We ran GGA-PBE on wurtzite zinc sulfide [P6₃mc, #186] and found that its electron effective mass is 0.17 m0. Experimentally, it has an electron mass of 0.28 m_e (experimental value quoted from Madelung's 1992 compilation). When MgHgS₂ [P4̄m2, #115] (uniaxial strain ∥ [001]: -1%) is calculated with revPBE, the hole eff. mass (directional harmonic avg.) is 0.399 m0. We ran LDA (VWN) on InAlN₂ [R3̄m, #166] ([11̄00]–[0001] shear strain: +3.38%) and found that its electron effective mass is 0.32 m0. We ran GGA-PBEsol on InGaNSb [R3m, #160] and found that its cell volume per atom is 21.4 Å^3/atom. We ran GGA-PBE on anti-CdI2-type tantalum hemicarbide and found that its density of electronic states g(E) within roughly 0.2 eV on either side of the Fermi level is 0.240 states/eV per atom. We ran GGA-PBEsol on marcasite-type ruthenium diarsenide [Pnnm, #58] (biaxially strained by -1% in the (001) plane) and found that its lattice parameter a is 5.378 Å, its length of lattice vector b is 6.109 Å, its length of lattice vector c is 2.984 Å, its density ρ is 8.501 g/cm^3, its average nearest-neighbor distance ⟨dNN⟩ is 2.412 Å and its shortest Ru nearest-neighbour distance is 2.412 Å. As measured, RuAs2 (Pnnm) has a = 5.428, b = 6.183, c = 2.969 Å (diffraction, on the paper's own axes). As measured, unstrained RuAs2 (anduoite (marcasite type), Pnnm) has a density of 8.25 g/cm³. We ran GGA-PBEsol on MgZnO₂ [R3m, #160] (uniaxial strain ∥ [112̄0]: +2.25%) and found that its calculated energy gap is 1.57 eV. In the lab, MgZnO2 (alloy, P63mc) shows a band gap of 4.5 eV (film). When SrAlGeH [P3m1, #156] (biaxially strained by +2% in the (0001) plane) is calculated with GLLB-SC, the electron effective mass is 0.25 m0. We ran GGA-PBEsol on 3R delafossite YCuO₂ and found that its density ρ is 5.093 g/cm^3, its average nearest-neighbor distance ⟨dNN⟩ is 1.919 Å, its lattice parameter a is 3.510 Å, its length of lattice vector c is 16.91 Å and its Y-site bond length averaged over the 6 nearest neighbours is 2.266 Å. When YCuO2 (R-3m) is measured, a = 3.533, c = 17.136 Å (delafossite). We ran r²SCAN on Ti₂Ga [P6₃/mmc, #194] (biaxially strained by -4.5% in the (0001) plane) and found that its density of electronic states g(E) within roughly 0.2 eV on either side of the Fermi level is 0.865 states/eV per atom, its strain energy is 70.97 meV/atom and its average in-plane normal stress (+ tensile, − compressive) is -17.41 GPa. We ran GFN1-xTB (tight binding) on InAl₃As₄ [P4̄3m, #215] and found that its cell volume per atom is 22.6 Å^3/atom. When fcc calcium (biaxially strained by -1% in the (111) plane) is calculated with PET-OMat-S (machine-learned potential), the strain energy is 1.054 meV/atom and the average in-plane normal stress (+ tensile, − compressive) is -0.414 GPa. We ran GGA-PBE on MgZn₂SSe₂ [I4̄m2, #119] and found that its bulk modulus B is 56 GPa. We ran PET-OMAD-S (machine-learned potential) on hexagonal lanthanum oxide (remark: doubtful: it relaxed to a cell whose proportions differ from the given one's by over 8%) and found that its second-order elastic constant C44 is 79.46 GPa, its Poisson's ratio (Voigt–Reuss–Hill average) is 0.238, its polycrystalline P-wave velocity is 6.333 km s⁻¹, its transverse acoustic velocity vT in polycrystalline form is 3.711 km s⁻¹ and its Debye characteristic temperature from elastic data is 487.8 K. Experiment gives it a Debye temperature of 433 K. When lithium niobite [P6₃/mmc, #194] (biaxially strained by -0.75% in the (0001) plane) is calculated with GGA-PBEsol, the lowest optical phonon frequency at Γ (imaginary shown as negative) is 72.24 cm-1, the direction-averaged lattice contribution to the thermal conductivity at room temperature is 26.47 W/m-K, the phonon thermal conductivity κph in the plane normal to c at room temperature is 36.99 W/m-K, the c-axis phonon thermal conductivity κph at room temperature is 5.416 W/m-K and the κl,avg (300 K, no isotope scattering) is 26.95 W/m-K. When Ti₂RuAl [P4/mmm, #123] is calculated with SevenNet-l3i5 (machine-learned potential) (remark: without LO-TO splitting), the highest Γ-point phonon frequency is 348 cm-1.